When Sr3Hf2Se7 (space group I4/mmm) is calculated with HSE06 hybrid DFT, the theoretical band-gap energy is 0.75 eV.

We ran r2SCAN meta-GGA on Cd$_{2}$Sn$_{2}$SiO$_{8}$ (space group C2/m, No. 12) (at 10 gigapascals) (remark: doubtful: the cells may differ in a second way, such as a distortion that only some of them made, so their differences needn't come from the stated change) and found that its theoretical band-gap energy is 1.69 eV.

When CsAg2OCl (space group P4/mmm) is calculated with DFT-LDA, the theoretical band-gap energy is 0.17 eV.

When C$_{4}$H$_{3}$N$_{3}$ (space group Pc, No. 7) (at 3 gigapascals) is calculated with HSE06+D3(BJ), the theoretical band-gap energy is 5.34 eV.

Experimentally, ZrSe3 (P21/m) at ambient pressure has a band gap of 1.1 eV (single crystal, 295 K, optical absorption). When ZrSe$_{3}$ (space group Cmcm, No. 63) (at 1 gigapascals) is calculated with BEEF-vdW, the theoretical band-gap energy is 0.37 eV.

We ran r²SCAN+rVV10 on C6H8B2Te4 (space group P-1) and found that its theoretical band-gap energy is 1.85 eV.

We ran HISS on PtPd$_{2}$Ge$_{4}$ (space group R$\bar{3}$m, No. 166) and found that its theoretical band-gap energy is 0.00 eV.

In the lab, TlInTe2 (I4/mcm) shows a band gap of 0.86 eV (indirect). When tetragonal TlInTe2 (space group I4/mcm) is calculated with DFT (PBEsol) (remark: doubtful: the gap is so narrow that the bands may be crossed or inverted), the theoretical band-gap energy is 0.12 eV.